DFT results

chalcopyrite zinc tin arsenide was studied in PBE+D3, where its cell parameter a equals 5.857 Å and its length of lattice vector c equals 11.766 Å. Experiment gives it a = 5.85, c = 11.7 Å.
Within an optimally tuned hybrid with spin-orbit coupling, monoclinic Ga4SnS7 (Pc) (at the r2SCAN geometry) is found to have a calculated direct gap Eg^dir of 3.98 eV. Experiment gives it a band gap of 3.1 eV (monoclinic).
γ-CuBr (F-43m) was studied in r2SCAN, where its V/N equals 22.6 Å3/atom. In the lab, it shows a volume of 23.09 Å³/atom (diffraction).
RbBiGeS4 (P21/c) was studied in r2SCAN+D3, where its cell parameter a equals 6.577 Å, its unit-cell edge length b equals 6.790 Å, its length of lattice vector c equals 17.807 Å and its angle between the a and c axes equals 108.27 degrees.
rock-salt ThC (Fm-3m) was studied in HSE06+D3, where its formation energy per atom equals -0.38 eV per atom. Experimentally, it has a formation enthalpy of -0.642 eV/atom (298.15 K, combustion calorimetry).
Cu2ZnGeSe4 (I-4) was studied in PBE+D3, where its formation energy per atom equals -0.31 eV per atom.
Within PBEsol, triclinic tungsten oxytetrafluoride (P-1) (remark: it relaxed far from the starting structure) is found to have a calculated direct gap Eg^dir of 4.61 eV.
Within MS2, NdB6 (Pm-3m) is found to have a bulk modulus K of 185 GPa. Measurements on NdB6 (Pm-3m) find a bulk modulus of 205 GPa (200 K, from elastic constants).
TlAgSe2 (P-31m) was studied in HSE06+D3, where its net magnetization equals 0.00 μ_B/atom.
tetragonal BaCuTeF (P4/nmm) was studied in HSE06+D3, where its calculated band gap equals 1.88 eV. Experiment gives BaCuTeF (P4/nmm) a band gap of 2.3 eV (298 K, bulk sample).
demicheleite-(I) (bismuth sulfoiodide) (Pnma) was studied in B3LYP (remark: it relaxed far from the starting structure), where its formation energy per atom equals -0.42 eV per atom. Experimentally, BiSI (Pnma) has a formation enthalpy of -116.3 kJ/mol (powder, 298 K, decomposition pressure measurements).
orthorhombic tetraindium tritelluride (Pnnm) (r2SCAN+rVV10 optimized structure) was studied in G0W0 from r2SCAN, plus r2SCAN's shift by spin-orbit coupling, where its calculated direct gap Eg^dir equals 0.55 eV. As measured, In4Te3 (Pnnm) has a band gap of 0.48 eV.
Within optB88-vdW, FeB-type lanthanum monosilicide is found to have a net magnetization of 0.00 μ_B/atom.
Within r2SCAN, corrected for spin-orbit coupling, cubic tin(II) telluride is found to have a formation energy per atom of -0.25 eV per atom. Experimentally, it has a formation enthalpy of -61.9 kJ/mol (298.15 K).
Within PBE0, cubic mercuric fluoride (Fm-3m) is found to have a V/N of 14.3 Å3/atom. In experiments on it, the volume is 14.17 Å³/atom (diffraction).
Within r2SCAN+D3, D022 VNi3 (I4/mmm) is found to have a formation energy per atom of -0.23 eV per atom.
Within vdW-DF-cx, orthorhombic lithium thiogermanate (Pnma) is found to have a V/N of 18.6 Å3/atom. Experiment gives it a volume of 18.59 Å³/atom (diffraction).
filled skutterudite LaFe4Sb12 was studied in revPBE, where its cell parameter a equals 9.241 Å. Experiment gives it a = 9.139 Å (filled skutterudite).
monoclinic cadmium tetraphosphide (P2_1/c) was studied in revPBE+D3, where its cell parameter a equals 5.185 Å, its unit-cell edge length b equals 5.060 Å, its length of lattice vector c equals 7.539 Å and its angle between the a and c axes equals 99.68 degrees. Experiment gives it a = 5.27, b = 5.19, c = 7.66 Å (X-ray diffraction, on the paper's own axes).
tetragonal PdPb2 (I4/mcm) was studied in BLYP, where its cell parameter a equals 7.183 Å and its length of lattice vector c equals 6.155 Å. In experiments on it, a = 6.865, c = 5.844 Å (C16).
BaHgS2 (Pmc21) was studied in revPBE+D3, where its cell parameter a equals 4.188 Å, its unit-cell edge length b equals 14.342 Å and its length of lattice vector c equals 7.309 Å. Experiment gives BaHgS2 (Pmc21) a = 4.217, b = 14.409, c = 7.335 Å (296 K, diffraction, on the paper's own axes).
Within SCAN, trigonal Cu3Mg(OH)6Cl2 (P-3m1) is found to have a formation energy per atom of -1.24 eV per atom.
monoclinic tantalum trichloride (C2/m) was studied in PET-OMATPES (a learned potential that was trained on r2SCAN), at its own relaxed structure and not DFT's, where its formation energy per atom equals -1.43 eV per atom. In experiments on TaCl3 (phase not stated), the formation enthalpy is -540 kJ/mol (nonstoichiometric phase).
Within PBEsol, pyrite-type nickel disulfide (Pa-3) is found to have a bulk modulus K of 121 GPa. In experiments on it, the bulk modulus is 109 GPa (vaesite, isothermal, linear P-V fit to 4 GPa, static compression).
Within revPBE, Bi4Ge3O12 (I-43d) is found to have a formation energy per atom of -1.34 eV per atom.
Within r2SCAN+D3, monoclinic Tl3CuNb2Se12 (P2_1/c) (remark: D3 may have made this false) is found to have a cell parameter a of 9.614 Å, a unit-cell edge length b of 13.313 Å, a length of lattice vector c of 16.989 Å and an angle between the a and c axes of 117.89 degrees.
alpha-tin monoselenide (Pnma) (r2SCAN+rVV10 optimized structure) was studied in an optimally tuned hybrid with spin-orbit coupling, where its calculated band gap equals 1.01 eV. In the lab, it shows a band gap of 0.9 eV (approximate).
Within PBE, sulvanite (Cu3VS4) is found to have a V/N of 20.1 Å3/atom. In the lab, Cu3VS4 (P-43m) shows a volume of 19.59 Å³/atom (diffraction).
Within r2SCAN+rVV10 with independent particles and HSE06's gap, at 589 nm, rock-salt sodium iodide (r2SCAN+rVV10 optimized structure) is found to have a refractive index of 1.90 and a birefringence Δn of 0.000. In the lab, it shows a refractive index of 1.7745 (at 589 nm, 298 K).
Within PBE0, stibnite-type bismuth(III) sulfide is found to have a bulk modulus K of 24 GPa. When it is measured, the bulk modulus is 36.6 GPa (pressure-volume equation of state).
cubic Ca3Cr2Si3O12 (Ia-3d) was studied in r2SCAN+D3, where its formation energy per atom equals -3.14 eV per atom. When it is measured, the formation enthalpy is -6034.6 kJ/mol (uvarovite, 298 K).
orthorhombic Y-124 (Cmmm) was studied in vdW-DF-cx, Reuss's bound, as under hydrostatic pressure, where its bulk modulus K equals 116 GPa. In experiments on it, the bulk modulus is 112 GPa (powder, fitted with B' = 8, high-pressure X-ray diffraction).